Computed values

compound & symmetry & system & theory & remark & result & observed \\
\hline
Zr-Pt-Cu compound ZrPt$_{2}$Cu & Pmmn, No. 59 & (001)-oriented surface & DFT-r2SCAN & - & adsorption energy of H by r2SCAN -0.38 eV; adsorption energy of CO by r2SCAN -1.026 eV; adsorption energy of H less that of CO by r2SCAN 0.65 eV & - \\
scandium zinc nitride Sc$_{2}$ZnN & Cmcm, No. 63 & - & DFT-PBEsol & - & density 4.78 g/cm³; energy above competing phases 24 meV/atom; states at Fermi level 0.46 per eV per atom & - \\
magnesium cadmium sulfide MgCd$_{2}$S$_{3}$ & Cmc2$_{1}$, No. 36 & neutral Cd monovacancy (V$_{Cd}$) & r2SCAN+rVV10 & - & change of the net moment by a vacancy 0.00 μB & - \\
Ca3Pt2Ga2 & Pbcm & - & DFT-r2SCAN & - & formation energy -0.9 eV/atom & - \\
KPbP & P63mc & (0001) surface & r2SCAN+rVV10 & may be polar & surface energy 0.6 J/m2 & - \\
Y$_{16}$Mo$_{15}$O$_{48}$Te & P-1, No. 2 & - & DFT-HSE06 & - & formation energy -2.6 eV/atom & - \\
scandium magnesium nitride Sc$_{2}$MgN & P6$_{3}$/mmc, No. 194 & (10-11)-oriented surface & DFT (LDA) & - & surface energy 1.4 J/m2 & - \\
double perovskite Sr$_{2}$CaTeO$_{6}$ & - & - & DFT-r2SCAN & - & calculated band gap 4.3 eV & band gap = 3.75 eV (monoclinic double perovskite, ceramic, UV-vis diffuse reflectance) \\
Zr3Ni5 & Cmcm & - & DFT-r2SCAN & - & shear modulus 27 GPa; Young's modulus 77 GPa & - \\
Sm-Cd-Sn compound Sm$_{2}$Cd$_{3}$Sn$_{3}$ & Pmmm, No. 47 & (010)-oriented surface & DFT-r2SCAN & - & adsorption energy of whole H2O in r2SCAN -0.82 eV & - \\
In2Si2O7 & C2/m & - & py-sc-fermi, on r2SCAN's energies with HSE06's band edges & - & log10 of the free electrons per cm³ at 300 K 17.2; Fermi level at 300 K, below the conduction-band bottom 0.09 eV; log10 of the dissolved donor atoms per cm³ 17.5 & - \\
strontium cobalt chromium oxide Sr$_{2}$CoCrO$_{6}$ & Cm, No. 8 & - & r2SCAN+U & - & largest atomic moment 2.83 μB; magnetisation 0.00 T; lead of parallel spins over the best other order -19 meV per magnetic atom & - \\
Pd12InBi3 & P4/mmm & - & DFT-r2SCAN & - & magnetic moment 0.0 μB/atom & - \\
Sr-Rh-Al compound SrRh$_{2}$Al$_{3}$ & Cmcm, No. 63 & (100)-oriented surface & the study of adsorption in HSE06+D4 (starting from r2SCAN's structures) & - & adsorption energy of H by HSE06+D4 -0.44 eV; adsorption energy of S by HSE06+D4 -2.85 eV; adsorption energy of H less that of S by HSE06+D4 2.41 eV & - \\
potassium titanium oxide K$_{2}$TiO$_{3}$ & Pnma, No. 62 & - & DD-r2SCANH & - & excess of the least direct gap over the band gap by DD-r2SCANH 0.04 eV & - \\
Zr-Pb-Sn compound Zr$_{5}$Pb$_{3}$Sn & P6$_{3}$/mcm, No. 193 & - & DFT-r2SCAN & - & formation energy -0.5 eV/atom & - \\
Sr-Pd-In compound SrPd$_{2}$In & Pna2$_{1}$, No. 33 & - & r2SCAN+rVV10 & - & density 7.83 g/cm³; energy above competing phases 17 meV/atom; cohesive energy 4.05 eV/atom; states at Fermi level 0.44 per eV per atom & - \\
Hg4TeSe3 & Pmn21 & - & r2SCAN+rVV10 & - & density 7.97 g/cm³; energy above competing phases 27 meV/atom; cohesive energy 1.90 eV/atom; states at Fermi level 0.01 per eV per atom & - \\
cubic TiC(100) surface & - & - & DFT-r2SCAN & on (100), N next to Ti, H to C and Ti & barrier to splitting gaseous NH3 in r2SCAN 0.40 eV; barrier to splitting adsorbed NH3 in r2SCAN 1.12 eV; transition-state energy for splitting NH3 in r2SCAN 0.401 eV & - \\
Cu$_{2}$GeTe$_{3}$ & Imm2, No. 44 & neutral Cu monovacancy (V$_{Cu}$), Cu-rich & DFT-r2SCAN & - & formation energy 0.3 eV & - \\
AsSe$_{2}$ & C2/m, No. 12 & - & DFT-HSE06 & - & calculated band gap 1.1 eV & - \\
Sb$_{2}$Se$_{2}$S(0001) surface & R-3m, No. 166 & - & r2SCAN+rVV10 & - & ionization potential 5.4 eV & - \\
Sn5(BF4)F9 & P21/c & - & r2SCAN+rVV10 & - & magnetic moment 0.0 μB/atom & - \\
Ag$_{2}$MgGeTe$_{4}$ & I-42m, No. 121 & - & r2SCAN+rVV10 & - & formation energy -0.3 eV/atom & - \\
rock-salt ZrC & Fm-3m, No. 225 & no spin & DFT-r2SCAN & - & density 6.55 g/cm³; cohesive energy 7.65 eV/atom; states at Fermi level 0.129 per eV per atom & ZrC (Fm-3m): density = 6.7 g/cm³ (ceramic, bulk density); ZrC (NaCl type, Fm-3m): cohesive energy = 7.93 eV per atom \\
Mg-Ti-Rh compound MgTiRh & P4/nmm, No. 129 & neutral Mg monovacancy (V$_{Mg}$), Mg-rich & DFT-r2SCAN & - & formation energy 2.1 eV & - \\
Mg-Zr-Pd compound Mg$_{2}$Zr$_{3}$Pd$_{3}$ & P6$_{3}$/mcm, No. 193 & - & DFT-r2SCAN & - & density 7.08 g/cm³; energy above competing phases 1 meV/atom; cohesive energy 4.66 eV/atom; states at Fermi level 1.00 per eV per atom & - \\
iron zirconium tungsten nitride FeZr$_{24}$W$_{7}$N$_{48}$ & Cm, No. 8 & - & DFT-r2SCAN & - & bulk modulus 188 GPa & - \\
PdAl31Bi16P16 & C2 & - & DFT-HSE06 & - & calculated band gap 0.3 eV & - \\
Sc-Hf compound ScHf & P-6m2, No. 187 & - & DFT-r2SCAN & - & formation energy 0.0 eV/atom & - \\
MAX-phase Ti$_{2}$GaC & - & - & DFT-PBEsol & - & volume 13 Å³/atom & - \\
Fe-Co-Sn compound Fe$_{2}$Co$_{5}$Sn & Pbam, No. 55 & - & DFT-r2SCAN & - & largest atomic moment 3.05 μB; magnetisation 1.68 T; size of the spin polarisation at Fermi level 55 %; lead of parallel spins over the best other order 142 meV per magnetic atom & - \\